DFT results

monoclinic LiLu$_{2}$CuSe$_{4}$ (lithium lutetium copper selenide) (space group P2/m, No. 10) / r²SCAN+rVV10 / atomic volume 22.0 Å³/atom
tetragonal Ca$_{2}$MgCdS$_{4}$ (calcium magnesium cadmium sulfide) (space group P4/mmm, No. 123) / r²SCAN+rVV10 / atomic volume 20.9 Å³/atom
theta-TaN (space group P-6m2) / r²SCAN / atomic volume 10.8 Å³/atom [expt.: volume = 10.78 Å³/atom (diffraction)]
tetragonal Nb$_{4}$O (niobium oxide) (space group I4/mmm, No. 139) / r²SCAN / atomic volume 15.4 Å³/atom
tetragonal Ba$_{3}$ZnO (barium zinc oxide) (space group I4/mcm, No. 140) / r²SCAN / atomic volume 32.0 Å³/atom
trigonal NaLiSc$_{2}$Te$_{4}$ (sodium lithium scandium telluride) (space group P$\bar{3}$m1, No. 164) / r²SCAN+rVV10 / atomic volume 27.1 Å³/atom
Ca2RhNbO6 (space group P21/c) / r²SCANh / atomic volume 11.6 Å³/atom
Dy₆PtCl₁₀ (space group P1̄, no. 2) / r²SCAN+rVV10 / atomic volume 27.1 Å³/atom
orthorhombic CsSrTaO$_{4}$ (cesium strontium tantalum oxide) (space group Pnma, No. 62) / r²SCAN / atomic volume 20.8 Å³/atom
trigonal SrAl$_{2}$C$_{2}$ (strontium aluminum carbide) (space group P$\bar{3}$m1, No. 164) / r²SCAN / atomic volume 14.1 Å³/atom
triclinic AtCdCu$_{16}$Ga$_{15}$S$_{15}$Se$_{16}$ (space group P1, No. 1) / r²SCANh / atomic volume 20.6 Å³/atom
NiPtO3 (space group P21/c) / r²SCAN+U / atomic volume 10.4 Å³/atom